Calculated properties

Cd3S2Se (P3m1), -3% biaxial strain in the (10-10) plane; Stillinger-Weber (force field); strain energy Es 18.76 meV per atom; mean in-plane stress (negative in compression) -4.023 GPa
ordered Mg₀.₅Zn₀.₅O (R3m, no. 160), biaxial ε∥ = +0.8%, (0001) plane; PBEsol (remark: without LO-TO splitting); top zone-centre optical mode 604 cm⁻¹
w-BN, biaxial ε∥ = +1.6%, (112̄0) plane; PBEsol; hole effective mass (harmonic mean over directions) 0.684 m0; strain energy Es 9.162 meV per atom; mean in-plane stress (negative in compression) 15.64 GPa
ordered Hf₀.₄Zr₀.₆O₂ (R3̄m, no. 166), biaxial ε∥ = +1%, (0001) plane; PBEsol; V/N 10.8 A^3/atom
ReAgS₄ (I4₁/amd, no. 141); PW91 (remark: doubtful: it includes the strain energy of another functional's geometry); ΔEf -0.04 eV per atom
Sb₂SSeTe, 2D slab, both in-plane lattice constants changed by +3%; PBE; lowest q = 0 optical phonon frequency ν_opt (minus sign if imaginary) 19.83 cm⁻¹
chalcopyrite ZnSiSb₂; PBE; hole effective mass (harmonic mean over directions) 0.055 m0
HgSrCl₃ (R3c, no. 161); PET-MAD-S 1.6 (machine-learned potential); lowest q = 0 optical phonon frequency ν_opt (minus sign if imaginary) -115.8 cm⁻¹
zinc-blende Si₀.₅Ge₀.₅, 4 GPa; GW (G0W0@LDA); calculated VBM–CBM gap 0.91 eV; vs measured: Si0.5Ge0.5 (alloy, amorphous): optical gap = 1.45 eV (film, hydrogenated a-Si,Ge:H, about 50 at.% Ge, glow discharge, Tauc plot)
AlCo₂Ta (P4/mmm, no. 123); SevenNet-0 (machine-learned potential); ΔEf -0.41 eV per atom
BaSrHfTiO6 (F-43m), +3.6% biaxial strain in the (110) plane; PBE; V/N 14.2 A^3/atom
NiFe₇ (P4/mmm, no. 123), applied [110]–[001] shear of +1.5%; PBE; magnetic moment 2.23 μB per atom
TaSiC2 (P3m1); PET-MAD-S 1.6 (machine-learned potential) (remark: without LO-TO splitting); top zone-centre optical mode 846 cm⁻¹
Rh₇Eu₂GdB₂ (P6₃/mmc, no. 194); PBE+U; magnetic moment 1.76 μB per atom
rhombohedral NiF₃ (R3̄c, no. 167); LDA; magnetic moment 0.25 μB per atom
CdAu₂Y (Fm3̄m, no. 225); PBEsol; lowest q = 0 optical phonon frequency ν_opt (minus sign if imaginary) 67.58 cm⁻¹
ordered W₀.₅Mo₀.₅O₃ (Fm3̄m, no. 225), biaxial ε∥ = +1%, (001) plane; PBEsol; strain energy Es 2.915 meV per atom; mean in-plane stress (negative in compression) 5.485 GPa
MgB2SnO6 (R-3); HSE06@PBE; calculated VBM–CBM gap 5.39 eV
SnC₇ (P6̄m2, no. 187); PBE+D3; density of states N(E) averaged over approximately EF ± 0.2 eV 0.079 states/eV per atom
alpha-GeTe (R3m, no. 160), biaxial ε∥ = -0.8%, (101̄0) plane; PBEsol (remark: without LO-TO splitting); top zone-centre optical mode 119 cm⁻¹; vs measured: unstrained GeTe (rhombohedral ferroelectric, R3m): highest zone-centre phonon = 127 cm⁻¹ (Raman scattering)
ordered Sc₀.₅In₀.₅N (R3̄m, no. 166); LDA; V/N 11.7 A^3/atom
Pt (Fm-3m); PBEsol; bulk elastic modulus 291 GPa; vs measured: bulk modulus = 280 GPa (polycrystal, annealed, commercial purity)
VTaO₅ (Pm, no. 6), 10 GPa; GW (G0W0@PBE); calculated Eg^dir 2.674 eV
Pb₃GeTeSe₃ (Cm, no. 8); MACE-MPA-0 (machine-learned potential); ΔEf -0.43 eV per atom
Y₂La₂N₃F₃ (Pm, no. 6), -0.8% uniaxial strain parallel to [001]; SevenNet-0 (machine-learned potential); strain energy Es 0.266 meV per atom; uniaxial tensile stress (negative in compression) -0.613 GPa
AlMo₂WN₄ (Cm, no. 8), biaxial ε∥ = +1.5%, (001) plane; PBE; density of states N(E) averaged over approximately EF ± 0.2 eV 0.365 states/eV per atom; strain energy Es 3.828 meV per atom; mean in-plane stress (negative in compression) 3.249 GPa
NbNaO₃ (R3m, no. 160), applied [11̄00]–[112̄0] shear of +6.75%; PBEsol (remark: doubtful: the cells may differ in a second way, such as a distortion that only some of them made, so their differences needn't come from the stated change); me* 0.48 m0
ordered In₀.₇₅Ga₀.₂₅P₀.₅As₀.₅ (P3m1, no. 156); r²SCAN; calculated Eg^dir 0.421 eV
IrNiGeSi (Pmc21); MACE-MPA-0 (machine-learned potential) (remark: without LO-TO splitting); top zone-centre optical mode 373 cm⁻¹
fcc Cu; PBE+rVV10L; V/N 11.8 A^3/atom; vs measured: volume = 11.58 Å³/atom (diffraction)
WC-type NbN; r²SCAN; ρ 8.173 g/cc; mean NN distance 2.231 Å; cell parameter a 2.953 Å; c-axis lattice parameter 2.877 Å; shortest Nb nearest-neighbor distance 2.231 Å; vs measured: a = 2.95, c = 2.772 Å (WC type, N-deficient, NbN0.80-NbN0.90); NbN (δ, cubic, Fm-3m): density = 8.3 g/cm³
ordered InTe₀.₅S₀.₅ (R3̄m, no. 166), 1.5 GPa; PBE; V/N 26.2 A^3/atom